Simulation summary

Q: What does rev-vdW-DF2 give for scandium iron chloride (ScFeCl$_6$) (space group R3, rhombohedral) (remark: doubtful)?
A: The orientationally averaged effective hole mass (harmonic average) is 4.088 m0.

Task: estimate the r2SCAN+rVV10 result for LiAgMgC2O6 (space group P1) (remark: doubtful).
Answer: orientationally averaged effective hole mass (harmonic average) 3.739 m0

Q: What does PBE give for aluminum gallium antimonide (AlGaSb$_2$) (space group Pmn2$_1$, orthorhombic)?
A: The orientationally averaged effective hole mass (harmonic average) is 0.075 m0, the Voigt–Reuss–Hill shear modulus is 29.16 GPa, the aggregate Young's modulus Y (VRH) is 72.63 GPa, the max. Γ phonon freq. (computed cell) is 313.4 cm-1, the Poisson's ratio from the Hill-averaged bulk and shear moduli is 0.245 and the Vickers hardness predicted by an empirical model is 4.403 GPa.
Experiment gives Al0.5Ga0.5Sb (alloy, F-43m) a Knoop hardness of 335 kgf/mm² (polycrystal).

Task: estimate the PBEsol result for Cr$_2$CaO$_4$ spinel.
Answer: orientationally averaged effective hole mass (harmonic average) 2.906 m0 and largest single-site spin moment (m$_{max}$) 2.843 μB
Measurements on Cr2CaO4 (Pnma) find an ordered moment of 2.88 μB (for Cr, 1.5 K, neutron powder diffraction).

Q: What does PBEsol give for tetradymite (Bi$_2$Te$_2$S) (space group R$\bar{3}$m, rhombohedral) (remark: doubtful: the gap is so narrow that the bands may be inverted)?
A: The orientationally averaged effective hole mass (harmonic average) is 0.149 m0.

Q: What does PBE+D3(BJ) give for GaS (space group P63mc)?
A: The orientationally averaged effective hole mass (harmonic average) is 0.404 m0.

Task: estimate the PBE result for an ultrathin sheet of CrAgP$_2$Se$_6$ (space group C2, monoclinic) (1-layer slab).
Answer: orientationally averaged effective hole mass (harmonic average) 1.814 m0 and largest single-site spin moment (m$_{max}$) 3.107 μB

Task: estimate the PBEsol result for zircon-type ScPO4 (space group I41/amd) (remark: doubtful).
Answer: orientationally averaged effective hole mass (harmonic average) 2.431 m0

Task: estimate the rev-vdW-DF2 result for Hg2SO4 (space group P2/c).
Answer: orientationally averaged effective hole mass (harmonic average) 0.498 m0

Q: What does rev-vdW-DF2 give for an ultrathin sheet of MoWSe$_3$Te (space group Pmn2$_1$, orthorhombic) (2 layers thick) (remark: doubtful)?
A: The orientationally averaged effective hole mass (harmonic average) is 2.052 m0.

Task: estimate the SCAN result for an ultrathin sheet of ZnCdCl$_2$Br$_2$ (space group Cm, monoclinic) (1-layer slab).
Answer: orientationally averaged effective hole mass (harmonic average) 0.893 m0

Task: estimate the PBEsol result for zinc cadmium mercury sulfide (ZnCd$_4$HgS$_6$) (space group Pm, monoclinic).
Answer: orientationally averaged effective hole mass (harmonic average) 0.244 m0 and ΔE$_{mix}$ vs. Pm Cd$_5$HgS$_6$ and Pm Zn$_5$HgS$_6$ 7.575 meV atom⁻¹

Q: What does PBE give for MoW$_2$TeO$_{12}$ (space group P1, triclinic) (remark: doubtful)?
A: The orientationally averaged effective hole mass (harmonic average) is 1.760 m0.

Task: estimate the PBE+D3(BJ) result for an ultrathin sheet of 1T-SnSe$_2$ (4 layers thick).
Answer: orientationally averaged effective hole mass (harmonic average) 1.118 m0

Q: What does LDA give for MoW$_3$S$_7$Te (space group Cm, monoclinic)?
A: The orientationally averaged effective hole mass (harmonic average) is 0.779 m0.

Task: estimate the r²SCAN result for Mg2TiGeO6 (space group R3).
Answer: orientationally averaged effective hole mass (harmonic average) 1.578 m0 and ΔE$_{mix}$ vs. R$\bar{3}$ MgTiO$_3$ and R$\bar{3}$ MgGeO$_3$ 24.66 meV atom⁻¹

Task: estimate the PBE+D3(BJ) result for an ultrathin sheet of Mo$_2$S$_3$Se (space group P2/m, monoclinic) (2 layers thick).
Answer: orientationally averaged effective hole mass (harmonic average) 1.284 m0

Task: estimate the PBE result for InGaAl2O6 (space group Cm).
Answer: orientationally averaged effective hole mass (harmonic average) 0.994 m0

Q: What does rev-vdW-DF2 give for a sheet of PbNiI4 (space group C2/m) (2 layers) (remark: doubtful)?
A: The orientationally averaged effective hole mass (harmonic average) is 0.552 m0.

Q: What does rVV10 give for titanium palladium platinum silicide (Ti$_4$PdPt$_3$Si$_4$) (space group P$\bar{4}$3m, cubic)?
A: The orientationally averaged effective hole mass (harmonic average) is 0.798 m0.

Task: estimate the PBE result for Mg2Zn2SiGeO8 (space group Cm) (remark: doubtful).
Answer: orientationally averaged effective hole mass (harmonic average) 3.210 m0

Task: estimate the PBEsol result for lanthanum scandium indium oxide (La$_2$ScInO$_6$) (space group P2$_1$/c, monoclinic).
Answer: orientationally averaged effective hole mass (harmonic average) 1.157 m0 and ΔE$_{mix}$ vs. Pnma LaInO$_3$ and Pnma LaScO$_3$ -0.998 meV atom⁻¹

Task: estimate the LDA result for ZrHfP$_2$Cl$_2$ (space group Pm, monoclinic) (remark: doubtful).
Answer: orientationally averaged effective hole mass (harmonic average) 1.391 m0

Q: What does BLYP+D3 give for cesium tin lead iodide (Cs$_3$SnPb$_2$I$_9$) (space group P$\bar{3}$m1, trigonal)?
A: The orientationally averaged effective hole mass (harmonic average) is 0.107 m0.